MoSSe [P63mc] was studied in HSEsol, where its calculated band gap equals 1.2 eV. When MoSSe (Janus 1H monolayer, P3m1) is measured, the optical gap is 1.75 eV (monolayer, 77 K, photoluminescence).

the Fe-Rh-Pd-Ni compound FeRhPdNi [Pmmm] was studied in DFT (PBEsol), where its density of states within about 0.2 eV of the Fermi level equals 0.764 states/eV per atom, its mean Fermi velocity equals 3.631 10⁵ m/s, its spin polarisation near the Fermi level equals -8.48 % and its largest spin moment on one atom equals 3.105 μB.

Within HSE06@PBE, rock-salt ZnO [Fm-3m] (under biaxial strain of -1.6% in the (001) plane) is found to have a calculated band gap of 2.7 eV. Experimentally, unstrained ZnO (P63mc) has a band gap of 3.37 eV (powder, 10 K, photoluminescence).

Within DFT (PBEsol), niobium vanadium oxide (Nb3VO8) [P2/m] (under biaxial strain of -4.5% in the (001) plane) is found to have a net moment of 0.2 μB per atom.

ordered GeS0.5Te0.5 [P4/mmm] was studied in DFT (PBE), where its volume equals 24 Å³ per atom.

LiTaTeO6 [Imma] (same cell size and shape as LiBiTeO6) was studied in r2SCAN meta-GGA, where its mean distance to the nearest neighbour equals 2.009 Å and its mean distance from the Ta site to its 6 nearest neighbours equals 1.981 Å.

Within PET-OMat-S (machine-learned potential), orthorhombic MgGeN2 [Pna21] (-1.5% biaxial strain in the (001) plane) is found to have an energy relative to the unstrained cell of 5.740 meV/atom and a mean in-plane stress, positive in tension of -5.209 GPa.

Within GLLB-SC, ordered Mg0.25Zn0.75F2 [Immm] is found to have a calculated band gap of 7.6 eV.

Within r²SCAN+SOC, the Mo-Ru compound MoRu [P-6m2] (under biaxial strain of -1.2% in the (0001) plane) is found to have a density of states within about 0.2 eV of the Fermi level of 0.782 states/eV per atom, a mean Fermi velocity of 5.578 10⁵ m/s, an energy relative to the unstrained cell of 8.415 meV/atom and a mean in-plane stress, positive in tension of -7.938 GPa.

BC2N [P2221] was studied in mBJ, where its calculated band gap equals 3.3 eV. Experiment gives BC2N (phase not stated) a band gap of 2.0 eV.

Within PET-OMat-S (machine-learned potential), the Ta-W-Mo compound TaWMo [Fmm2] (+3% [100] uniaxial strain) is found to have a volume of 17 Å³ per atom.

Within DFT (PBEsol), the Pt-Cu-Ga compound PtCuGa [F-43m] is found to have a density of 11.79 g/cm³, a mean distance to the nearest neighbour of 2.467 Å, a lattice constant a of 5.697 Å and a mean distance from the Ga site to its 4 nearest neighbours of 2.467 Å.

ruthenium molybdenum nitride (RuMoN2) [P4/mmm] was studied in DFT-LDA, where its volume equals 10 Å³ per atom.

the Co-Ag-Cu compound CoAg3Cu2 [P4mm] (external pressure of 1.5 GPa) was studied in DFT-LDA, where its net moment equals 0.3 μB per atom.

A 2D form of zirconium tin selenide (ZrSnSe4) (+0.75% in-plane biaxial strain) was studied in DFT (PBE), where its energy relative to the unstrained cell equals 0.996 meV/atom and its mean in-plane stress, positive in tension equals 0.511 N/m.

Co3NiSi8 [Pmmm] (+1% biaxial strain in the (001) plane) was studied in DFT (PBEsol), where its longest distance from Ni to its first shell of neighbours equals 2.339 Å and its strain normal to the (001) plane equals -0.808 %.